Q: What does r2SCAN+U give for K2MnCl6 (space group Fm-3m)?
A: The highest magnetic moment on any atom is 3.17 μB, the μ_0M_s is 0.00 T and the E(lowest non-FM order) − E(FM) is -3.7 meV per magnetic atom.

Q: What does r2SCAN+U give for MnFe2V3O12 (space group Cc)?
A: The highest magnetic moment on any atom is 3.87 μB, the μ_0M_s is 0.25 T and the E(lowest non-FM order) − E(FM) is -66.8 meV per magnetic atom.

Task: estimate the r2SCAN+U result for Na4Co3F12 (space group P-1).
Answer: highest magnetic moment on any atom 3.09 μB, μ_0M_s 0.25 T and E(lowest non-FM order) − E(FM) -38 meV per magnetic atom

Task: estimate the r2SCAN+U result for Fe2Cr2O5F3 (space group Amm2).
Answer: highest magnetic moment on any atom 3.90 μB, μ_0M_s 0.46 T, modulus of the electron spin polarization P(E_F) 100 % and E(lowest non-FM order) − E(FM) -109 meV per magnetic atom

Q: What does r2SCAN+U give for RbCrF4 (space group C2/c)?
A: The highest magnetic moment on any atom is 2.37 μB, the μ_0M_s is 0.00 T and the E(lowest non-FM order) − E(FM) is -7 meV per magnetic atom.

Task: estimate the r2SCAN meta-GGA result for Ba4Fe3TiO12 (space group P3m1) (remark: the magnetic order is undecided).
Answer: highest magnetic moment on any atom 3.53 μB, μ_0M_s 0.17 T and E(lowest non-FM order) − E(FM) -47 meV per magnetic atom

Task: estimate the r2SCAN meta-GGA result for tetragonal Fe2As (space group P4/nmm).
Answer: highest magnetic moment on any atom 2.90 μB and μ_0M_s 1.01 T
In experiments on it, the ordered moment is 2.05 μB (Cu2Sb type, for Fe, M(II) site).

Task: estimate the r2SCAN meta-GGA result for NiPd6Zn2Tl (space group P4/nmm).
Answer: highest magnetic moment on any atom 0.93 μB, μ_0M_s 0.00 T, modulus of the electron spin polarization P(E_F) 0.0 % and E(lowest non-FM order) − E(FM) -1 meV per magnetic atom

Task: estimate the r2SCAN+U result for inverse spinel MgFe2O4 (space group Imma).
Answer: highest magnetic moment on any atom 3.94 μB, μ_0M_s 0.00 T and E(lowest non-FM order) − E(FM) -211 meV per magnetic atom
As measured, MgFe2O4 (spinel, Fd-3m) has an ordered moment of 2.48 μB (for Fe, Fe3+ on octahedral B site, 14 mol% Mg on A sites, neutron diffraction) and a saturation magnetisation of 0.14 T.

Q: What does r2SCAN meta-GGA give for KMnRhS3 (space group R3m)?
A: The highest magnetic moment on any atom is 4.03 μB, the μ_0M_s is 0.00 T and the E(lowest non-FM order) − E(FM) is -160.7 meV per magnetic atom.

Task: estimate the r2SCAN+U result for Li2MoO2 (space group Immm).
Answer: highest magnetic moment on any atom 2.05 μB and μ_0M_s 0.00 T

Task: estimate the DFT (PBEsol) result for Ca5Pd3O12 (space group P-62m).
Answer: highest magnetic moment on any atom 0.17 μB, μ_0M_s 0.08 T, modulus of the electron spin polarization P(E_F) 47 % and E(lowest non-FM order) − E(FM) 6 meV per magnetic atom

Task: estimate the r2SCAN meta-GGA result for CdFeO3 (space group Pnma).
Answer: highest magnetic moment on any atom 3.19 μB, μ_0M_s 0.00 T, modulus of the electron spin polarization P(E_F) 0.0 % and E(lowest non-FM order) − E(FM) -2 meV per magnetic atom

Q: What does r2SCAN meta-GGA give for Cs2MnFeH6 (space group I4/mmm)?
A: The highest magnetic moment on any atom is 3.79 μB and the μ_0M_s is 0.00 T.

Task: estimate the r2SCAN meta-GGA result for SrCuOCl2 (space group C2/c).
Answer: highest magnetic moment on any atom 0.59 μB, μ_0M_s 0.00 T and E(lowest non-FM order) − E(FM) -1.1 meV per magnetic atom

Task: estimate the r2SCAN meta-GGA result for TiVMn (space group Imma).
Answer: highest magnetic moment on any atom 2.42 μB, μ_0M_s 0.07 T and modulus of the electron spin polarization P(E_F) 46 %

Q: What does r2SCAN+U give for Sr2Mn2O5 (space group Amm2)?
A: The highest magnetic moment on any atom is 3.49 μB, the μ_0M_s is 0.00 T and the E(lowest non-FM order) − E(FM) is -156 meV per magnetic atom.
As measured, Sr2Mn2O5 (Pbam) has an ordered moment of 3.44 μB (for Mn, 20 K, neutron powder diffraction).

Q: What does r2SCAN+U give for Fe3CrO6 (space group P1)?
A: The highest magnetic moment on any atom is 3.97 μB, the μ_0M_s is 0.22 T and the E(lowest non-FM order) − E(FM) is -173 meV per magnetic atom.

Q: What does r2SCAN meta-GGA give for Sr2CuO2F2 (space group I4/mmm)?
A: The highest magnetic moment on any atom is 0.50 μB, the μ_0M_s is 0.00 T and the E(lowest non-FM order) − E(FM) is -72 meV per magnetic atom.

Q: What does r2SCAN+U give for MnVBr6 (space group R-3)?
A: The highest magnetic moment on any atom is 4.52 μB, the μ_0M_s is 0.33 T and the E(lowest non-FM order) − E(FM) is 7.2 meV per magnetic atom.

Task: estimate the r2SCAN meta-GGA result for BaFe3Ge5 (space group P6/mmm) (remark: the magnetic order is undecided).
Answer: highest magnetic moment on any atom 2.55 μB, μ_0M_s 0.48 T, modulus of the electron spin polarization P(E_F) 15 % and E(lowest non-FM order) − E(FM) 1.7 meV per magnetic atom

Q: What does r2SCAN+U give for Cs2CoO3 (space group C2/m)?
A: The highest magnetic moment on any atom is 2.84 μB, the μ_0M_s is 0.00 T and the E(lowest non-FM order) − E(FM) is -289.3 meV per magnetic atom.

Task: estimate the r2SCAN+U result for MnPO3 (space group P-31m).
Answer: highest magnetic moment on any atom 4.26 μB, μ_0M_s 0.00 T and E(lowest non-FM order) − E(FM) -71 meV per magnetic atom

Q: What does r2SCAN meta-GGA give for K2MnIrO6 (space group Fm-3m)?
A: The highest magnetic moment on any atom is 2.51 μB, the μ_0M_s is 0.05 T, the modulus of the electron spin polarization P(E_F) is 53 % and the E(lowest non-FM order) − E(FM) is 19 meV per magnetic atom.

Q: What does r2SCAN meta-GGA give for Ba2AlMoO6 (space group Fm-3m)?
A: The highest magnetic moment on any atom is 0.58 μB, the μ_0M_s is 0.09 T, the modulus of the electron spin polarization P(E_F) is 100 % and the E(lowest non-FM order) − E(FM) is 29 meV per magnetic atom.

Task: estimate the HSE06 hybrid DFT result for KPdRhF6 (space group P4mm).
Answer: highest magnetic moment on any atom 1.35 μB, μ_0M_s 0.01 T and E(lowest non-FM order) − E(FM) -33 meV per magnetic atom

Q: What does r2SCAN meta-GGA give for MnPtO4 (space group Fdd2)?
A: The highest magnetic moment on any atom is 2.43 μB, the μ_0M_s is 0.00 T and the E(lowest non-FM order) − E(FM) is -19.4 meV per magnetic atom.

Task: estimate the PBE+U result for CoCrO(PO4) (space group C2/c).
Answer: highest magnetic moment on any atom 2.59 μB, μ_0M_s 0.00 T and E(lowest non-FM order) − E(FM) -13 meV per magnetic atom

Q: What does r2SCAN+U give for Sr2CrVO6 (space group P4/mmm)?
A: The highest magnetic moment on any atom is 2.12 μB, the μ_0M_s is 0.00 T, the modulus of the electron spin polarization P(E_F) is 0.0 % and the E(lowest non-FM order) − E(FM) is -110 meV per magnetic atom.

Q: What does r2SCAN meta-GGA give for GdYGa2Al2 (space group P-6m2)?
A: The highest magnetic moment on any atom is 7.20 μB, the μ_0M_s is 0.00 T, the modulus of the electron spin polarization P(E_F) is 0.0 % and the E(lowest non-FM order) − E(FM) is -11 meV per magnetic atom.

Task: estimate the r2SCAN meta-GGA result for ZnPt2RhO6 (space group Cmmm) (remark: the magnetic order is undecided).
Answer: highest magnetic moment on any atom 0.23 μB, μ_0M_s 0.04 T, modulus of the electron spin polarization P(E_F) 88 % and E(lowest non-FM order) − E(FM) 1 meV per magnetic atom

Q: What does r2SCAN meta-GGA give for ReMnB (space group Fmmm)?
A: The highest magnetic moment on any atom is 3.00 μB, the μ_0M_s is 0.00 T, the modulus of the electron spin polarization P(E_F) is 0.0 % and the E(lowest non-FM order) − E(FM) is -136 meV per magnetic atom.